monoclinic ordered Ga0.75Al0.25As (space group Cm, #8), (001) in-plane biaxial strain of +1%
functional: PBEsol
remark: without LO-TO splitting
highest zone-center phonon frequency: 350 cm⁻¹

tetragonal ordered AlP0.5As0.5 (space group P-4m2, #115), (001) in-plane biaxial strain of +2.4%
functional: PBE
remark: without LO-TO splitting
highest zone-center phonon frequency: 390 cm⁻¹

Zr2N2S (space group P-3m1), +1.2% biaxial strain in the (11-20) plane
functional: PBEsol
remark: without LO-TO splitting
highest zone-center phonon frequency: 587 cm⁻¹

trigonal tellurium, (0001) in-plane biaxial strain of +2%
functional: PBE+D4
remark: without LO-TO splitting
highest zone-center phonon frequency: 137 cm⁻¹
experimental value: unstrained Te (crystalline tellurium, P3121): highest zone-centre phonon 142 cm⁻¹ (Raman scattering)

InGaN2 (space group P3m1)
functional: LDA
remark: without LO-TO splitting
highest zone-center phonon frequency: 665 cm⁻¹

monoclinic AgCl4In (space group C2/m, #12), (100) in-plane biaxial strain of +0.75%
functional: PBE+D3(BJ)
remark: without LO-TO splitting
highest zone-center phonon frequency: 278 cm⁻¹

orthorhombic zirconium germanate (space group Cmmm, #65), same cell size and shape as TiGeO4
functional: PET-OMat-S (machine-learned potential)
remark: without LO-TO splitting
highest zone-center phonon frequency: 889 cm⁻¹
experimental value: unstrained ZrGeO4 (I41/a): highest zone-centre phonon 802 cm⁻¹ (powder, Raman spectroscopy)

LiH (space group Fm-3m), +3% uniaxial strain along [110], other dimensions held
functional: PBE
remark: without LO-TO splitting
highest zone-center phonon frequency: 609 cm⁻¹
experimental value: unstrained LiH (Fm-3m): highest zone-centre phonon 592 cm⁻¹ (zone-centre TO phonon)

trigonal O12PbSb4Zn (space group P-31m, #162)
functional: SevenNet-l3i5 (machine-learned potential)
remark: without LO-TO splitting
highest zone-center phonon frequency: 643 cm⁻¹

tetragonal ordered Cs0.5Li0.5AuCl3 (space group I-4m2, #119)
functional: PBEsol+D3(BJ)
remark: without LO-TO splitting
highest zone-center phonon frequency: 326 cm⁻¹

rhombohedral antimony selenide
functional: LDA
remark: without LO-TO splitting
highest zone-center phonon frequency: 207 cm⁻¹
experimental value: Sb2Se3 (Pnma): highest zone-centre phonon 213 cm⁻¹ (at 300 K, by Raman spectroscopy, on a single crystal)

tetragonal BeCdPb2Ti (space group P4/nmm, #129)
functional: PET-OMat-S (machine-learned potential)
remark: without LO-TO splitting
highest zone-center phonon frequency: 439 cm⁻¹

Ga3Al3NP5 (space group Pmm2)
functional: GFN1-xTB (tight binding)
remark: without LO-TO splitting
highest zone-center phonon frequency: 426 cm⁻¹

TmP (space group Fm-3m)
functional: PET-OMat-S (machine-learned potential)
remark: without LO-TO splitting
highest zone-center phonon frequency: 214 cm⁻¹

CrNbCSi (space group R3m)
functional: MACE-MPA-0 (machine-learned potential)
remark: without LO-TO splitting
highest zone-center phonon frequency: 442 cm⁻¹

rock salt silicon carbide (space group Fm-3m, #225)
functional: GFN1-xTB (tight binding)
remark: without LO-TO splitting
highest zone-center phonon frequency: 300 cm⁻¹
experimental value: SiC (3-layer polytype, F-43m): highest zone-centre phonon 795 cm⁻¹ (Raman)